Calculated properties

When Si at the Ga position (Si_Ga) (8-fold site) in tetragonal Ca-Rh-Ga compound CaRhGa3 (I4mm) (1 of 15 replaced) is calculated with r2SCAN, the lattice constant a is 4.218 Å, the lattice constant c is 10.64 Å, the mean distance from the doped site to its 8 nearest neighbours is 2.744 Å and the change in volume per atom is -0.663 %.
We ran r2SCAN on Ge at the As position (Ge_As) in orthorhombic ordered In0.75Al0.25As0.25Sb0.75 (Amm2) (1 of 4 replaced) and found that its lattice constant a is 4.491 Å, its lattice constant b is 8.923 Å, its lattice constant c is 12.77 Å, its mean distance from the doped site to its 4 nearest neighbours is 2.637 Å and its change in volume per atom is 0.056 %.
When BaPbZr2O6 (Fm-3m) is calculated with HSE06, the lattice constant a is 8.341 Å, the density is 7.129 g/cm³, the mean distance to the nearest neighbour is 2.258 Å and the mean distance from Zr to its 6 nearest neighbours is 2.085 Å.
We ran r2SCAN+D3(BJ) on Cl substituting for S in KN2O2SF5 (P21/m) (1 in 4) and found that its lattice constant a is 5.106 Å, its lattice constant b is 5.341 Å, its lattice constant c is 10.96 Å, its mean distance from the doped site to its 6 nearest neighbours is 1.823 Å and its change in volume per atom is 3.144 %.
When Ca substituting for Sn in SnS2 (I41/amd) (1 in 8) is calculated with PBEsol, the lattice constant a is 7.345 Å, the lattice constant c is 10.70 Å, the mean distance from the doped site to its 6 nearest neighbours is 2.806 Å and the change in volume per atom is 3.560 %.
When Mg at the Al position (Mg_Al) (site 1 of 2) in monoclinic ordered In0.4Al0.6N (C2) (1 of 9 replaced) is calculated with r2SCAN, the lattice constant a is 10.34 Å, the lattice constant b is 4.644 Å, the lattice constant c is 7.308 Å, the mean distance from the doped site to its 4 nearest neighbours is 2.068 Å and the change in volume per atom is 1.650 %.
When N substituting for C in Ti2GaC MAX phase (P63/mmc) (1 in 8) is calculated with r2SCAN, the lattice constant a is 3.062 Å, the lattice constant c is 13.31 Å, the mean distance from the doped site to its 6 nearest neighbours is 2.091 Å and the change in volume per atom is -0.699 %.
We ran PBEsol on L21 TiCo2Si and found that its lattice constant a is 5.681 Å, its density is 7.022 g/cm³, its mean distance to the nearest neighbour is 2.460 Å and its mean distance from Ti to its 8 nearest neighbours is 2.460 Å. As measured, it has a = 5.729 Å (powder X-ray diffraction).
When tetragonal strontium lead selenide SrPbSe2 (P4/mmm) is calculated with HSE06, the lattice constant a is 4.400 Å, the lattice constant c is 6.210 Å, the density is 6.253 g/cm³, the mean distance to the nearest neighbour is 3.105 Å and the shortest distance between two atoms is 3.105 Å.
When W at the Ti position (W_Ti) in 1T-titanium disulfide (1 of 9 replaced) is calculated with r2SCAN+rVV10, the lattice constant a is 3.381 Å, the lattice constant c is 5.769 Å, the mean distance from the doped site to its 6 nearest neighbours is 2.409 Å and the change in volume per atom is -1.216 %.
We ran r2SCAN+D3(BJ) on Sb at the Si position (Sb_Si) in orthorhombic silicon disulfide (1 of 12 replaced) and found that its lattice constant a is 5.367 Å, its lattice constant b is 9.936 Å, its lattice constant c is 5.605 Å, its mean distance from the doped site to its 4 nearest neighbours is 2.484 Å and its change in volume per atom is 2.524 %.
When tetragonal ordered TiPtCuIn0.5Al0.5 (P-4m2) is calculated with r2SCAN, the lattice constant a is 4.337 Å and the lattice constant c is 6.397 Å.